Simulation summary

At the DFT-HSE06 level, Pt6 Sn1 Sr2 (space group C2/m) shows a volume of 19.9 Å³ per atom.
At the PET-OMAD-S (machine-learned potential) level, Nb5 Ta4 (space group I4/mmm) shows a volume of 17.6 Å³ per atom.
According to MACE-MPA-0 (machine-learned potential), Co2 Cr1 (space group Cm) has a volume of 10.7 Å³ per atom.
According to DFT-r2SCAN, FeBiO4 (space group I41/a) has a volume of 12.2 Å³ per atom.
According to DFT-r2SCAN, C2 N5 Ti7 (space group C2/m) has a volume of 9.7 Å³ per atom.
At the r2SCAN+rVV10 level, Ti5WCo4 (space group P4/mmm) shows a volume of 13.4 Å³ per atom.
At the r2SCAN+D3(BJ) level, C₁₄H₁₆Cl₂N₂O₆ (space group P1̄) shows a volume of 9.4 Å³ per atom. When C14H16Cl2N2O6 (P-1) is measured, the volume is 9.91 Å³/atom (180 K, diffraction).
According to DFT-r2SCAN, Na2BaNb2O7 (space group I4/mmm) has a volume of 13.4 Å³ per atom.